First-principles data

r2SCAN run on NiCuSn3 (P3m1, #156) finished: theoretical Eg = 0.00 eV
PBEsol+D3(BJ) run on AgCl, sheet finished: theoretical Eg = 1.98 eV
GW (G0W0 from LDA) run on wurtzite InP (P63mc), +1.2% uniaxial strain along [0001] finished: theoretical Eg = 1.18 eV; vs expt.: InP (P63mc): band gap = 1.42 eV (nanostructure, 300 K, photoluminescence)
PBE0 run on β-silicon nitride (P63/m, #176), initialized in the P63 phase finished: theoretical Eg = 6.55 eV; vs expt.: Si3N4 (amorphous): band gap = 5.0 eV (298 K)
TASK run on GaAl3N4 (P-4m2, #115), under biaxial strain of -3.6% in the (110) plane finished: theoretical Eg = 4.29 eV; vs expt.: GaAl3N4 (alloy, P63mc): band gap = 5.2 eV (film, doped, 295 K, photoluminescence)
LDA run on Si2GeC (P-4m2, #115), +1.6% [110] uniaxial strain, lateral dimensions fixed finished: theoretical Eg = 0.00 eV
PBEsol run on Pb2ZrTiO6 (PZT 50/50) (P4mm, #99), +1.6% [100] uniaxial strain finished: theoretical Eg = 2.24 eV
GW (G0W0 from PBE) run on Sn2Ge2SeTe3 (Pm, #6), under biaxial strain of +0.5% in the (001) plane finished: theoretical Eg = 0.63 eV
LAK run on ZrP2S6 (Fdd2), on the lattice of TiP2S6 finished: theoretical Eg = 2.46 eV
PBEsol run on TiSi2O6 (C2) finished: theoretical Eg = 4.26 eV
PBEsol run on Fe2RhCo (Cmmm, #65), +1.5% (100) biaxial strain, out-of-plane dimension fixed finished: theoretical Eg = 0.00 eV
BLYP run on Sn3SiO8 (Cmmm, #65), under biaxial strain of +1% in the (100) plane finished: theoretical Eg = 0.98 eV
PBEsol run on Pt3Ge (Fm-3m, #225), at 15 GPa finished: theoretical Eg = 0.00 eV
GLLB-SC run on W4SeS7 (R3m, #160), +1% (0001) biaxial strain, out-of-plane dimension fixed finished: theoretical Eg = 1.39 eV
rev-vdW-DF2 run on zinc-blende ZnS finished: theoretical Eg = 2.05 eV; vs expt.: band gap = 3.68 eV (zinc blende, direct, bulk)
HSE06@PBE run on YLuSi2O7 (C2, #5) finished: theoretical Eg = 6.52 eV
PBE run on PbYGaO4 (I4mm, #107) finished: theoretical Eg = 1.64 eV
HSE06@PBE run on LuNbO4 (P21) finished: theoretical Eg = 4.91 eV
r2SCAN run on La5AgPb3 (P63/mcm, #193), under biaxial strain of +2.4% in the (10-10) plane finished: theoretical Eg = 0.00 eV
HSEsol run on Ba2ZrHfO6 (Fm-3m, #225), keeping the Ba2ZrTiO6 lattice finished: theoretical Eg = 5.03 eV
LDA run on Bi2Sb2Se3Te3 (Cm), at 4.5 GPa (remark: doubtful: the gap is so narrow that the bands may be crossed or inverted) finished: theoretical Eg = 0.06 eV
PBE+D3(BJ) run on Ag3AsSe3 (R3c, #161), +2.25% (0001) biaxial strain, out-of-plane dimension fixed finished: theoretical Eg = 0.68 eV
PBEsol run on AuAg2In (P3m1, #156), under biaxial strain of +2.4% in the (11-20) plane finished: theoretical Eg = 0.00 eV
GLLB-SC run on anti-K2NiF4-type Ba4Sb2O finished: theoretical Eg = 1.67 eV
PBE+D2 run on MoSnSi (P3212, #153), under biaxial strain of -3% in the (0001) plane finished: theoretical Eg = 0.24 eV
PBE run on Sc2InAlO6 (R3, #146), ordered R3 structure with 54% unlike-atom pairs finished: theoretical Eg = 4.11 eV
HSE06@PBE run on HfSi3O8 (P2/m) finished: theoretical Eg = 3.65 eV
PBE run on Ta3Ir2Co6Al (Cm, #8) finished: theoretical Eg = 0.00 eV
PBE run on ScAl3O6 (Pm, #6), keeping the GaAl3O6 lattice finished: theoretical Eg = 3.73 eV
HSE06@PBE run on WGeO4 (Pnna, #52) finished: theoretical Eg = 2.35 eV
HSE06@PBE run on KSbP2O8 (R-3, #148) finished: theoretical Eg = 4.79 eV
r²SCAN0 run on Zn5S3SeTe (R3m, #160), under biaxial strain of -3.6% in the (0001) plane finished: theoretical Eg = 1.82 eV